First-principles data

NiPt3Si4 [P2_1/m, No. 11] | r²SCAN | modulus of rigidity (G): 84 GPa | Young's modulus E: 220 GPa
CaIr2Ga2 [Fddd] | r²SCAN | modulus of rigidity (G): 37 GPa | Young's modulus E: 100 GPa
perovskite CaSnO3 | r²SCAN | modulus of rigidity (G): 89 GPa | Young's modulus E: 227 GPa; vs expt.: shear modulus = 89.3 GPa (powder, ultrasonic interferometry)
antifluorite Li2Se | r²SCAN | modulus of rigidity (G): 29 GPa | Young's modulus E: 67 GPa